Simulation summary

Crystal & Symmetry & System & Theory & Result & experimental value \\
\hline
AgIO3 & Pca2_1, No. 29 & using the r2SCAN-rVV10 relaxed structure & G₀W₀@HSE06 & computed least direct gap 5.00 eV & band gap 3.4 eV (approximate value) \\
Sc2Cu2Sr3O5S2 & I4/mmm, No. 139 & with r2SCAN cell and atomic positions & G₀W₀@r2SCAN & computed least direct gap 3.33 eV & band gap 3.14 eV (undoped) \\
NaSr2CeF8 & I-4m2 & - & HSE & computed least direct gap 4.78 eV & - \\
pyrite-type OsS2 & Pa-3 & on the r2SCAN structure & G₀W₀@r2SCAN & computed least direct gap 0.56 eV & - \\
filled skutterudite Fe4CeP12 & - & with r2SCAN cell and atomic positions & G₀W₀@r2SCAN & computed least direct gap 0.72 eV & band gap 0.1 eV (filled skutterudite, NMR) \\
Ra2YbNbO6 & Fm-3m & - & HSE & computed least direct gap 4.54 eV & - \\
Nb8Cu2O21 & C2/m, No. 12 & - & GW (G₀W₀@r2SCAN) & computed least direct gap 1.63 eV; computed band gap with spin-orbit coupling 1.59 eV; computed least direct gap with spin-orbit coupling 1.62 eV & band gap 1.65 eV (powder, UV-vis diffuse reflectance) \\
YCuHfS4 & Imma & - & GW (G₀W₀@HSE06) & computed least direct gap 1.42 eV; computed band gap with spin-orbit coupling 1.42 eV; computed least direct gap with spin-orbit coupling 1.42 eV & - \\
Cu2HgSnTe3S & Cm & - & GW (G₀W₀@HSE06) & computed least direct gap 0.52 eV & - \\
ordered Ba0.6Sr0.4TiO3 & C2/m, No. 12 & with r2SCAN cell and atomic positions & evGW0 & computed least direct gap 3.73 eV & Ba0.6Sr0.4TiO3 (alloy, Pm-3m): smallest direct gap 3.55 eV (film, optical transmission) \\
VCuKCl5 & C2/c, No. 15 & - & HSE & computed least direct gap 1.69 eV & - \\
CsYFeS3 & P21/m & - & HSE & computed least direct gap 2.35 eV & - \\
FeBaF6 & R-3m, No. 166 & - & HSE & computed least direct gap 1.22 eV & - \\
half-Heusler NiYSb & - & with r2SCAN cell and atomic positions & G₀W₀@r2SCAN & computed least direct gap 1.42 eV & - \\
HgIrP2O8 & C2/m, No. 12 & - & HSE & computed least direct gap 1.43 eV & - \\
Cs5Re2N6 & C2/c & - & r2SCAN+rVV10 & computed least direct gap 0.94 eV; computed band gap with spin-orbit coupling 0.89 eV & - \\
Ag2RbSbS4 & P3_221, No. 154 & using the r2SCAN-rVV10 relaxed structure & G₀W₀@PBE & computed least direct gap 1.96 eV & - \\
AgNbO7Se2 & Cmcm, No. 63 & - & GW (G₀W₀@r2SCAN) & computed least direct gap 3.69 eV; computed band gap with spin-orbit coupling 3.65 eV; computed least direct gap with spin-orbit coupling 3.65 eV & band gap 3.12 eV (powder, 295 K, diffuse reflectance) \\
Sr2VN3 & C2/c & - & GW (G₀W₀@r2SCAN) & computed least direct gap 2.54 eV; computed band gap with spin-orbit coupling 2.54 eV; computed least direct gap with spin-orbit coupling 2.54 eV & - \\
GaCd2CuSe4 & I-42m, No. 121 & - & GW (G₀W₀@r2SCAN) & computed least direct gap 1.35 eV; computed band gap with spin-orbit coupling 1.31 eV; computed least direct gap with spin-orbit coupling 1.31 eV & - \\
TiCaF6 & Fm-3m, No. 225 & - & GW (G₀W₀@r2SCAN) & computed least direct gap 9.36 eV & - \\
Cu2HgSiTe3S & Cm & - & GW (G₀W₀@HSE06) & computed least direct gap 1.11 eV; computed band gap with spin-orbit coupling 0.97 eV; computed least direct gap with spin-orbit coupling 1.05 eV & - \\
Ag2In2Se3S & C2 & - & GW (G₀W₀@r2SCAN) & computed least direct gap 1.36 eV; computed band gap with spin-orbit coupling 1.34 eV; computed least direct gap with spin-orbit coupling 1.34 eV & - \\
MnLaN2 & C2, No. 5 & - & HSE & computed least direct gap 0.80 eV & - \\
AlHg2AgS4 & I-42m, No. 121 & - & GW (G₀W₀@r2SCAN) & computed least direct gap 1.78 eV; computed band gap with spin-orbit coupling 1.76 eV; computed least direct gap with spin-orbit coupling 1.76 eV & - \\